Simulation summary

With PET-MAD-S 1.6 (machine-learned potential), we obtain for AuCdSb in P213 an energy of formation of 0.00 eV per atom.
With WC, we obtain for AuAgIn2 in P3m1 (at p = 4 GPa) a calculated band gap of 0.00 eV.
Calculations on UPd2Si2 in I4/mmm ((001) in-plane biaxial strain of +1.2%) with DFT-LDA yield a volume of 16.2 Å³ per atom. As measured, unstrained UPd2Si2 (I4/mmm) has a volume of 17.67 Å³/atom (diffraction).
With r²SCAN, we obtain for Ca2NiI in P21/m (remark: doubtful: it includes the strain energy of another functional's geometry) an energy of formation of -0.78 eV per atom.